We ran HSE06 on Al₅P₄Sb [Imm2, orthorhombic] (lattice fixed to that of Ga₅P₄Sb) and found that its computed energy band gap is 1.2 eV.
When WZnAl₂ [Fmmm, orthorhombic] is calculated with HSE12s, the computed energy band gap is 0.0 eV.
We ran LAK on Ti3Pt3PbSi2 [Imm2] and found that its computed energy band gap is 1.2 eV.
We ran DSH on AuAsCO [P2₁/m, monoclinic] (lattice fixed to that of AgAsCO) and found that its computed energy band gap is 2.2 eV.
We ran mBEEF on TiMoRu₃Ir₃ [P4mm, tetragonal] (lattice fixed to that of TiMoRu₃Ni₃) and found that its computed energy band gap is 0.0 eV.
We ran r2SCAN on Ca2Cu3Sn [R-3m] and found that its computed energy band gap is 0.0 eV.
When B₂Cl₃I₃ [Pm, monoclinic] is calculated with rVV10, the computed energy band gap is 2.7 eV.
We ran PBEsol+DMFT on FeNi₂Te₄ [C2/m, monoclinic] (under 7.5 GPa pressure) and found that its computed energy band gap is 0.0 eV.
We ran LDA on Fe3PbSb2 [P-6m2] and found that its computed energy band gap is 0.0 eV.
When Cu₃Te₂ [P3̄m1, trigonal] is calculated with HSE06, the computed energy band gap is 0.0 eV.
We ran HSE06 on B3 MgS and found that its computed energy band gap is 4.6 eV.
When Cu₄TiSe₄ [I4̄2m, tetragonal] is calculated with HSE06, the computed energy band gap is 2.1 eV. As measured, Cu4TiSe4 (cubic, sulvanite-related 2x2x2 superstructure, F-43c) has a band gap of 1.15 eV (film, spectroscopic ellipsometry).